alpha-SnCsI3 | PBEsol | incompressibility: 18 GPa
rock-salt GaN | WC | incompressibility: 251 GPa; vs measured: bulk modulus = 208 GPa (NaCl type, bulk material, high-pressure phase, high-pressure X-ray diffraction)
β′-AgZn in Pm-3m | PBEsol | incompressibility: 114 GPa
half-Heusler NbRuSb in F-43m | PET-OMat-S+D3(BJ) (machine-learned potential) | incompressibility: 188 GPa
Be2MgAs2 in P-3m1 | LDA | incompressibility: 85 GPa
rock-salt CrN in Fm-3m | PET-OMat-S (machine-learned potential) (remark: not the ground state) | incompressibility: 202 GPa; vs measured: bulk modulus = 257 GPa (powder, 300 K, synchrotron X-ray diffraction in a large-volume press)
PtKCsCl3Br3 in R3m | PBE | incompressibility: 8 GPa
spinel CdAl2O4 in Fd-3m | PBE | incompressibility: 174 GPa
ordered TiW0.5Mo0.5Al6 in P4/mmm | PET-OMat-S (machine-learned potential) | incompressibility: 119 GPa
RbAu in Pm-3m, on the lattice of CsAu | PBE | incompressibility: 7 GPa
Al2AgCu2 in R-3m | PET-OMat-S (machine-learned potential) | incompressibility: 111 GPa
HgKCl3 in Pm-3m | LAK | incompressibility: 33 GPa
ordered Sn0.2Si0.3Ge0.5 in I-4m2 | PBEsol | incompressibility: 68 GPa
β′-MgAg | vdW-DF-C09 | incompressibility: 76 GPa; vs measured: bulk modulus = 68.6 GPa (beta', single crystal, 77 K, from single-crystal elastic constants)
Pt2Mg in Fd-3m | r2SCAN | incompressibility: 165 GPa
Sc5InN6 in C2/m | PET-MAD-S 1.6+D3(BJ) (machine-learned potential) | incompressibility: 199 GPa